Calculated properties

At the TPSS level, CdY2P2Br2 (R3m) (remark: doubtful: it includes the strain energy of another functional's geometry) shows an energy of formation of -1.19 eV per atom.
At the PBEsol level, hafnium mononitride (Fm-3m) (at the lattice parameters of TiN) shows a bulk modulus of 636 GPa. As measured, unstrained HfN (rock salt, Fm-3m) has a bulk modulus of 306 GPa.
According to EAM (force field), Co2NiCu2 intermetallic (P3m1) has a volume of 11.4 Å³ per atom.
According to LDA, 2H-tungsten diselenide (P6_3/mmc) (under uniaxial strain of +3% in the [11-20] direction, other dimensions fixed) (remark: without LO-TO splitting) has a top optical phonon of 305 cm⁻¹. When unstrained WSe2 (P63/mmc) is measured, the highest zone-centre phonon is 310 cm⁻¹ (resonant Raman scattering).
According to PW91, 6H-silicon carbide (P6_3mc) has an energy of formation of -0.25 eV per atom. Experimentally, it has a formation enthalpy of -65.2 kJ/mol (6H, 298 K).
At the LAK level, tungsten tin telluride (WSnTe4) (P-6m2) shows a calculated band gap of 0.00 eV.
At the rev-vdW-DF2 level, Ge4SSe2Te (Pm) (remark: doubtful) shows a mean electron mass of 0.23 electron masses.
According to r2SCAN, hexagonal zinc telluride (P6_3mc) (biaxially strained by +3% in the (0001) plane) has a calculated smallest direct gap of 1.553 eV. In experiments on ZnTe (P63mc), the band gap is 2.3 eV (nanostructure, micro-photoluminescence of single nanowires at room temperature).
According to rSCAN, rhombohedral antimony (biaxially strained by +2% in the (0001) plane) (remark: doubtful) has a density of states within about 0.2 eV of the Fermi level of 0.049 states/eV per atom.
At the rigid-ion Morse (force field) level, rutile-type zirconium dioxide (P4_2/mnm) (biaxially strained by +2.4% in the (001) plane) shows a volume of 13.2 Å³ per atom. In the lab, unstrained ZrO2 (P21/c) shows a volume of 11.73 Å³/atom (298 K, diffraction).
At the PET-OMat-S (machine-learned potential) level, Fe2PtCo intermetallic (I4/mmm) (remark: without LO-TO splitting) shows a top optical phonon of 262 cm⁻¹.
At the GLLB-SC level, SnSiSe4 (C2) (-3% biaxial strain in the (010) plane) shows a calculated band gap of 1.87 eV.
At the PBEsol level, indium gallium sulfide (In3GaS6) (R3) (biaxially strained by +3% in the (0001) plane) shows a volume of 21.6 Å³ per atom.
According to optB88-vdW, molybdenum(VI) oxide (Cmcm) (P = 2 GPa) has a volume of 12.2 Å³ per atom. Experiment gives MoO3 (Pnma) at ambient pressure a volume of 12.68 Å³/atom (diffraction).
At the PBEsol level, lithium hexafluoroarsenate (R-3) (-2% axial strain in the [11-20] direction) (remark: without LO-TO splitting) shows a top optical phonon of 667 cm⁻¹. In experiments on unstrained LiAsF6 (R-3), the highest zone-centre phonon is 712 cm⁻¹ (powder, infrared absorption).
According to PBEsol, SnSi4Ge5 (Cm) (-1% axial strain in the [001] direction) (remark: doubtful: the gap is so narrow that the bands may be inverted) has a mean electron mass of 0.22 electron masses.
According to revTPSS, Ta3W2Pt5 intermetallic (P4/mmm) (remark: doubtful) has a density of states within about 0.2 eV of the Fermi level of 0.705 states/eV per atom.
According to PET-MAD-S 1.6 (machine-learned potential), HZO (P-4m2) (biaxially strained by -1.5% in the (001) plane) has an energy relative to the unstrained cell of 9.461 meV/atom and a mean in-plane stress, positive in tension of -9.207 GPa.
According to PBE, Al2Cu intermetallic (I4/mmm) (P = 12 GPa) has a calculated band gap of 0.00 eV. Experiment gives Al2Cu (Al2Cu type, I4/mcm) at ambient pressure a band gap of 0 eV (a metal, no gap).
At the HSE06 level, HfNiGe (F-43m) (+1% biaxial strain in the (001) plane) shows a calculated smallest direct gap of 1.606 eV.
According to PBE, InNbO4 (P-4m2) has a hole mass (harmonic mean over directions) of 1.581 m_e.
At the r2SCAN level, Si2GeO6 (C222) (P = 5 GPa) (remark: doubtful) shows a hole mass (harmonic mean over directions) of 2.667 m_e.
At the r2SCAN level, Fe2OSe (R-3m) (at the lattice parameters of Cd2OSe) shows a density of states within about 0.2 eV of the Fermi level of 0.636 states/eV per atom, a mean Fermi velocity of 1.799 10⁵ m/s, a spin polarisation near the Fermi level of -50.50 % and a largest spin moment on one atom of 3.555 μB.
According to r2SCAN, ZrTiCaPbO6 (F-43m) has a mean electron mass of 0.70 electron masses.
According to PBE, Ba2OSe (P3m1) (on the lattice of Ba2OTe) (remark: doubtful) has a hole mass (harmonic mean over directions) of 3.032 m_e.
According to PBEsol, lithium niobium bismuth oxide (Li2NbBiO6) (R3) (-2.4% axial strain in the [1-100] direction) (remark: doubtful) has a hole mass (harmonic mean over directions) of 1.694 m_e.
At the LDA level, indium gallium nitride (InGaN2) (P3m1) shows a density of 6.778 g/cm³, a mean distance to the nearest neighbour of 1.991 Å, a lattice constant a of 3.320 Å, a lattice constant c of 10.91 Å and a mean distance from the Ga site to its 4 nearest neighbours of 1.982 Å.
At the PBE level, Hf3ZrSe8 (P-4m2) shows a density of 7.261 g/cm³, a mean distance to the nearest neighbour of 2.678 Å, a lattice constant a of 4.618 Å, a lattice constant c of 13.49 Å and a mean distance from the Se site to its 2 nearest neighbours of 2.678 Å.
At the LDA level, tungsten chromium oxide (WCrO6) (P2_1/m) (biaxially strained by +2% in the (001) plane) shows a mean electron mass of 1.36 electron masses.
At the PBE level, TaCu3As2I2 (Imm2) (remark: doubtful: it includes the strain energy of another functional's geometry) shows an energy of formation of 0.11 eV per atom.
According to PBE, FeCo7 intermetallic (Cmm2) (-1% axial strain in the [010] direction) has a longest distance from Co to its first shell of neighbours of 2.508 Å and a mean transverse strain of 0.225 %.
According to PBE+D3(BJ), Al2SbBr (Cm) has a density of 3.820 g/cm³, a mean distance to the nearest neighbour of 2.583 Å, a lattice constant a of 16.27 Å, a lattice constant b of 4.244 Å, a lattice constant c of 10.17 Å and a β of the conventional cell of 108.3 °.